Compound & Symmetry & Case & Functional & Remark & top zone-centre optical mode [cm-1] & experimental value \\
\hline
Ti$_2$NbMoS$_8$ & C2/m & - & MACE-MPA-0 (machine-learned potential) & without LO-TO splitting & 354 & - \\
Na$_4$CdTl$_3$ & P$\bar{4}$m2 & - & PET-OMAD-S (machine-learned potential) & without LO-TO splitting & 177 & - \\
CdHgTe2 & P3m1 & - & r²SCAN & without LO-TO splitting & 139 & - \\
SnSi4C5 & P3m1 & - & PBEsol & without LO-TO splitting & 921 & - \\
SnGeSi$_4$ & P3m1 & - & MACE-MPA-0 (machine-learned potential) & without LO-TO splitting & 397 & - \\
LaVO$_2$S & P4/mmm & - & PET-OMat-S (machine-learned potential) & not the ground state; without LO-TO splitting & 470 & - \\
rock salt potassium chloride & Fm$\bar{3}$m & - & PBE & without LO-TO splitting & 126 & highest zone-centre phonon = 145.4 cm⁻¹ \\
B2 ruthenium aluminide & - & - & PBEsol & without LO-TO splitting & 322 & - \\
hcp Mg & P63/mmc & - & PBEsol & without LO-TO splitting & 253 & highest zone-centre phonon = 7.23 THz (hcp, 290 K, Γ3+ mode, from force-constant fit to measured phonon data) \\
4H-silicon carbide & - & +3% (0001) biaxial strain, out-of-plane dimension fixed & PBE & without LO-TO splitting & 861 & unstrained SiC (3-layer polytype, F-43m): highest zone-centre phonon = 795 cm⁻¹ (Raman) \\
Pb2TiSnO6 & P4/mmm & - & SevenNet-0 (machine-learned potential) & without LO-TO splitting & 715 & - \\
LiC & Immm & biaxially strained by +2% in the (001) plane & MACE-MPA-0 (machine-learned potential) & without LO-TO splitting & 1764 & unstrained LiC (Immm): highest zone-centre phonon = 1872 cm⁻¹ (powder, Raman at room temperature) \\
RuCoAl$_2$ & P4/mmm & - & MACE-MPA-0 (machine-learned potential) & without LO-TO splitting & 356 & - \\
Co$_2$GaAl & P4/mmm & biaxially strained by +1% in the (110) plane & PET-MAD-S 1.6 (machine-learned potential) & without LO-TO splitting & 376 & - \\
CoNi2Cu & P2/m & - & EAM (force field) & without LO-TO splitting & 316 & - \\
Si$_5$C$_3$ & P$\bar{4}$3m & biaxially strained by +1.5% in the (001) plane & PBE & without LO-TO splitting & 642 & - \\
TlCdLaMoO6 & F-43m & - & PET-OMat-S (machine-learned potential) & without LO-TO splitting & 797 & - \\
SnSi$_3$CGe$_3$ & Cm & - & MACE-MPA-0 (machine-learned potential) & without LO-TO splitting & 526 & - \\
wurtzite gallium(III) arsenide & P6$_3$mc & - & PBE+D3(BJ) & without LO-TO splitting & 259 & GaAs (P63mc): highest zone-centre phonon = 267 cm⁻¹ (nanostructure, Raman scattering at room temperature) \\
Fe$_2$CoGa & P4/mmm & - & PET-OMat-S (machine-learned potential) & without LO-TO splitting & 271 & - \\
IGZO & R3m & biaxially strained by +1.2% in the (0001) plane & PBEsol & without LO-TO splitting & 624 & - \\
rhombohedral molybdenum disulphide & - & - & GFN1-xTB (tight binding) & doubtful: it relaxed to a cell whose proportions differ from the given one's by over 8%; without LO-TO splitting & 403 & MoS2 (P63/mmc): highest zone-centre phonon = 470 cm⁻¹ (300 K, infrared reflectivity) \\
LiMg2Pt & Fm-3m & +2% biaxial strain in the (111) plane, other dimensions held & PBE & without LO-TO splitting & 355 & - \\
antifluorite magnesium stannide & Fm$\bar{3}$m & - & vdW-DF-cx & without LO-TO splitting & 231 & highest zone-centre phonon = 221 cm⁻¹ (antifluorite, ceramic, 300 K, Raman spectroscopy) \\